Calculated properties

rigid-ion Morse (force field) predicts that rutile-type ZrO2 (P42/mnm) (+3.6% biaxial strain in the (001) plane, other dimensions held) has a strain-induced change in total energy of 54.05 meV atom⁻¹ and a ⟨σ_∥⟩ (tension positive) of 17.11 GPa.

MS2 predicts that Ag3PS3 (#161) has a m_e* of 0.45 m₀.

SevenNet-l3i5 (machine-learned potential) gives GeSb2Se2Te2 (#166) a formation energy of 0.0 eV atom⁻¹.

DFT-PBEsol predicts that ZnCdHgSe3 (#156) has an elastic stiffness coefficient c44 of 15.32 GPa, a Poisson's ratio ν_H in the Hill approximation of 0.357, an isotropic aggregate V_P of 3.454 km/s, a shear sound speed (polycrystalline) of 1.628 km/s and a Debye temperature from elastic constants of 183.3 K.

DFT (LDA) gives ordered In0.5Ga0.125Al0.375N (#8) a m_e* of 0.13 m₀.

PBE+U gives KNiZr2F11 (#2) a volume of 15 Å³ per atom.

DFT-PBE gives tantalum arsenide (#109) a Hill shear modulus of 92.76 GPa, a Young's modulus (Voigt–Reuss–Hill average) of 236.7 GPa, an elastic stiffness coefficient c11 of 285.1 GPa, an elastic stiffness coefficient c12 of 153.4 GPa, an elastic stiffness coefficient c13 of 121.2 GPa and an elastic stiffness coefficient c33 of 237.8 GPa.

PBE+D3 gives CsAgF2 (P4/mmm) a K_0 of 34 GPa.

SCAN predicts that PbGeO3 (Pm-3m) (+1% uniaxial strain along [001]) has a strain-induced change in total energy of 0.766 meV atom⁻¹ and a uniaxial stress (+ tensile, − compressive) of 2.303 GPa.

DFT (r2SCAN) predicts that In4SeS3 (Pm) (remark: doubtful: it relaxed to a cell whose proportions differ from the given one's by over 8%; without LO-TO splitting) has a highest phonon wavenumber at q = 0 (without LO–TO splitting) of 326 cm-1.

rigid-ion Morse (force field) gives ordered Mg0.5Zn0.5O (#166) a Hill shear modulus of 106.8 GPa, a Young's modulus (Voigt–Reuss–Hill average) of 267.1 GPa and a structural energy difference relative to the Pmc21 form of -94.60 meV atom⁻¹.

rev-vdW-DF2 gives defect chalcopyrite zinc thiogallate a formation energy of -0.8 eV atom⁻¹.

DFT (r2SCAN) gives PrScAgZn (P4mm) (remark: doubtful: it includes the strain energy of another functional's geometry) a formation energy of -0.3 eV atom⁻¹.

rVV10 gives Al3B4N7 (#8) (external pressure of 4 GPa) a volume of 10 Å³ per atom.

DFT-PBE gives a 2D slab of NbSSe (biaxial strain ε_∥ = -0.75%) (remark: without LO-TO splitting) a highest phonon wavenumber at q = 0 (without LO–TO splitting) of 367 cm-1.

GFN1-xTB (tight binding) predicts that monoclinic titanium monoxide (remark: doubtful: it relaxed to a cell whose proportions differ from the given one's by over 8%) has a D(E) averaged from about 0.2 eV below to about 0.2 eV above E_F of 1.283 states/eV per atom.

DFT (LDA) predicts that zinc blende tin carbide has a formation energy of 0.8 eV atom⁻¹.

PBEsol+U predicts that cesium nickel chloride (#194) has a volume of 26 Å³ per atom. In the lab, it shows a volume of 25.93 Å³/atom (100 K, diffraction).

DFT (LDA) predicts that SnSSe (#186) has a volume of 23 Å³ per atom.

DFT-PBEsol predicts that Sc2Al3B3N8 (#6) has a m_e* of 1.16 m₀.

DFT-PBEsol predicts that TaNbO4 (Pmn21) has a volume of 12 Å³ per atom.

DFT-PBE predicts that Zr3RhCo2Tl3 (#190) has a magnetization M of 0.0 Bohr magnetons per atom.

PET-OMAD-S (machine-learned potential) predicts that ordered Ga0.25Al0.75Sb (#25) (external pressure of 2 GPa) (remark: doubtful: it relaxed to a cell whose proportions differ from the given one's by over 8%) has a volume of 27 Å³ per atom.

EAM (force field) gives CoPtNi2 (#10) (remark: without LO-TO splitting) a highest phonon wavenumber at q = 0 (without LO–TO splitting) of 289 cm-1.

PET-OMat-S (machine-learned potential) gives ordered Ta0.2Nb0.8P (#12) a lowest zone-centre optic mode frequency (negative when imaginary) of -65.30 cm-1.

r2SCAN+D3(BJ)-ATM gives Zn5S3Se2 (R3m) (at 1 GPa) a theoretical E_g of 2.2 eV.

PET-MAD-S 1.6 (machine-learned potential) predicts that wurtzite indium antimonide has a volume of 35 Å³ per atom. Measurements on InSb (F-43m) find a volume of 34.12 Å³/atom (diffraction).

DFT-PBEsol predicts that ordered Cd0.5Hg0.5ZrS3 (#155) (+1.6% (0001) biaxial strain, out-of-plane dimension fixed) has a mean nearest-neighbour (NN) spacing of 2.516 Å, a distance from cadmium to the closest atom in its first coordination shell of 2.504 Å and a maximum first-shell bond length around cadmium of 2.504 Å.

GW (G0W0@PBE) gives ordered Ga0.75Al0.25As (#115) (+2% (001) biaxial strain, out-of-plane dimension fixed) a theoretical direct band gap of 1.054 eV. In the lab, Ga0.75Al0.25As (alloy, F-43m) shows a band gap of 1.81 eV (film, 300 K, direct, reflectivity).

DFT (r2SCAN) gives Sn3SiO8 (Cmmm) (at 20 GPa) a volume of 10 Å³ per atom.

DFT (LDA) predicts that SnSi2Ge3 (#119) ((001) plane strained biaxially by +3%) (remark: doubtful) has a strain-induced change in total energy of 16.17 meV atom⁻¹.

DFT-PBEsol gives ScLuO3 (#156) ((0001) plane strained biaxially by +2.4%) (remark: without LO-TO splitting) a highest phonon wavenumber at q = 0 (without LO–TO splitting) of 547 cm-1.